Calculations on CaYCu2Sn2 (space group P-3m1) with r²SCAN yield a bulk modulus B0 of 61 GPa.
With r²SCAN, we obtain for Mg6Zn7 (space group R-3m) a Fermi-level density of states of 0.29 per eV per atom.
Calculations on La2ZnMnO6 (space group P21/c) with r2SCAN+U yield a calculated band-gap energy of 2.38 eV.
With r2SCAN shifted to the HSE06 gap, we obtain for K3B5O8(OH)2 (space group Fdd2) a refractive index at 589 nm for light polarized along a of 1.48, a b-axis refractive index at 589 nm of 1.53 and a RI at 589 nm (along c) of 1.52.
With r²SCAN, we obtain for YMg11Au (space group C2/m) a plasma frequency of 4.33 eV, a root-mean-square Fermi velocity of 6.54 ×10⁵ m/s, a ρλ of 18.5 ×10⁻¹⁶ Ω m², a lowest free-carrier plasma energy of 3.99 eV, a maximum plasma frequency of 4.92 eV and a product of resistivity and electron mean free path along the most favourable axis of 15.0 ×10⁻¹⁶ Ω m².
With r2SCAN shifted to the HSE06 gap, we obtain for Sr2Pb2Cu3CmO8 (space group P2/m) a calculated absorption onset energy minus bandgap of 0.04 eV, an energy at which direct absorption first reaches 10 per micrometre of 2.82 eV, a direct-transition absorption coefficient α(589 nm) of 0.00 per μm and a theoretical maximum power conversion efficiency of a 0.5 μm thick solar cell from direct absorption of 18.0 %.
Calculations on LaNi4In (space group Cmmm) with r²SCAN yield a stiffness matrix element C44 of 27.9 GPa, a stiffness matrix element C55 of 95.2 GPa and a stiffness matrix element C66 of 46.6 GPa.
Calculations on elemental selenium (space group C2221) with r2SCAN+rVV10 yield an average Bader charge of Se of 0.00 e.
Calculations on Rb3La3ZrTe8 (space group R-3m) with r2SCAN+rVV10 yield an electric field gradient Vzz at Rb of -3.12 ×10²¹ V/m², an EFG asymmetry parameter η at the Rb site of 0.05, a magnitude of the Rb quadrupole coupling constant of 10.1 MHz, a highest pure quadrupole resonance frequency of rubidium of 5.03 MHz, an electric field gradient Vzz at La of 3.16 ×10²¹ V/m² and an EFG asymmetry parameter η at the La site of 0.12.
Calculations on Pu2RhCu3 (space group R-3m) with r²SCAN yield a total DOS at the Fermi energy calculated with SOC of 1.02 per eV per atom.
With r²SCAN, we obtain for Li3Y3PaS8 (space group R-3m) a formation energy from the elements of -2.05 eV per atom.
With r²SCAN, we obtain for V3Sb(PO4)6 (space group P1) a magnetization M of 0.06 μB/atom.
With r2SCAN+rVV10, we obtain for Na3Pr2SmSe6 (space group C2/m) an n-type DOS effective mass of 1.2 m0, an effective DOS Nc (T = 300 K) of 3.4e+19 cm⁻³, an energy distance from the lowest conduction band to the next of 0.41 eV, a mh* of 1.1 m0, a hole DOS mass mdh of 3.3 m0 and an effective density of states for holes at T = 300 K of 1.5e+20 cm⁻³.
Calculations on Ba2CaOsN4 (space group Pmmn) with r²SCAN yield an n-type DOS effective mass of 6.8 m0, an effective DOS Nc (T = 300 K) of 4.4e+20 cm⁻³, an energy distance from the lowest conduction band to the next of 0.00 eV, a mh* of 2.0 m0, a hole DOS mass mdh of 7.6 m0 and an effective density of states for holes at T = 300 K of 5.2e+20 cm⁻³.
With HSE06, we obtain for CrSbF4 (space group Pmn21) a calculated smallest direct gap of 2.17 eV and a calculated band gap with SOC of 1.65 eV.
Calculations on Mn5Nb(PO4)6 (space group P1) with r2SCAN+U yield a Pugh ratio (K/G) of 2.56, a longitudinal wave speed cL of 7.15 km s⁻¹, a shear wave velocity of 3.62 km s⁻¹, a Debye-averaged speed of sound of 4.06 km s⁻¹, a Debye temperature θD of 521 K and a minimum phonon thermal conductivity of 1.5 W/mK.
Calculations on Cd3MnBr8 (space group R-3m) with HSE06 yield a calculated smallest direct gap of 3.69 eV.
With r2SCAN+U+rVV10, we obtain for LiTl2MoCl6 (space group R-3m) a centroid of the occupied Cl 3p PDOS (E_VBM = 0) of -2.32 eV.
Calculations on LaFe12B6 (space group R-3m) with r²SCAN yield a crystallographic density Dx of 7.13 g/cm³.
Calculations on TiTaZn (space group Cmme) with r²SCAN yield a partial DOS of Ti 3d states at EF per eV and Ti atom of 1.02, a partial DOS of Ta 5d states at EF per eV and Ta atom of 0.88 and a partial DOS of Zn 3d states at EF per eV and Zn atom of 0.009.
With r²SCAN, we obtain for HfIrPt2 (space group P4/mmm) an avg. Bader vol. (Hf) of 11.2 Å³, an avg. Bader vol. (Ir) of 17.4 Å³ and an avg. Bader vol. (Pt) of 17.3 Å³.
Calculations on Sr2CoTiO6 (space group P4/mmm) with r2SCAN+U yield a λ at the reflectance dip of 420 nm and a R at the reflectance dip of 10 %.
With r²SCAN, we obtain for Ba5Os3O15Cl (space group P63cm) a hydrostatic pressure coefficient of the energy gap of -4.3 meV/GPa, a calculated volumetric deformation potential of the energy gap of 0.24 eV, a calculated volume deformation potential of the minimum direct band gap of 1.01 eV, a logarithmic volume derivative of the magnetic moment of 0.05 and an incompressibility K of 55.6 GPa.
With r²SCAN, we obtain for Ba7In4Ge9 (space group Fmm2) a Fermi-level density of states of 0.50 per eV per atom.
Calculations on CsPaSb2 (space group R-3m) with r2SCAN+rVV10 yield a volume per atom of 39.3 Å³/atom.
Calculations on K2Nb3O5Cl7 (space group C2/c) with r²SCAN yield a bandgap (r2SCAN, SOC not included) of 2.83 eV.
With r2SCAN+rVV10, we obtain for C3HF6KO4S2 (space group C2/c) a volume per atom of 13.0 Å³/atom. In experiments on it, the volume is 14.00 Å³/atom (294 K, diffraction).
With r2SCAN+U, we obtain for Ca3Cr2(SeO3)6 (space group R-3c) a dNN(Se–O) of 1.66 angstrom, a dNN(Cr–O) of 1.98 angstrom and a dNN(Ca–O) of 2.43 angstrom.
With r²SCAN, we obtain for Mg2UO2(PO4)2 (space group C2/m) a formation energy from the elements of -2.92 eV per atom.
With r²SCAN, we obtain for Y3Si3O10F (space group P21/c) a dNN(Si–O) of 1.61 angstrom, a dNN(Y–O) of 2.22 angstrom and a dNN(Y–F) of 2.24 angstrom.
Calculations on C10H6N2O4 (space group P-1) with r2SCAN+rVV10 shifted to the HSE06 gap yield a RI (long-wavelength limit) of 1.99, a clamped-ion dielectric permittivity ε(∞) of 3.95, a 589 nm refractive index of 2.15, a birefringence in the long-wavelength limit of 0.771, a 589 nm birefringence of 0.981 and an Abbe number (νd) of 6.0.
Calculations on Rb3Cu2InF9 (space group C2/m) with r2SCAN+U yield an avg. Bader vol. (Rb) of 23.0 Å³, an avg. Bader vol. (Cu) of 10.3 Å³, an avg. Bader vol. (In) of 10.9 Å³ and an avg. Bader vol. (F) of 14.0 Å³.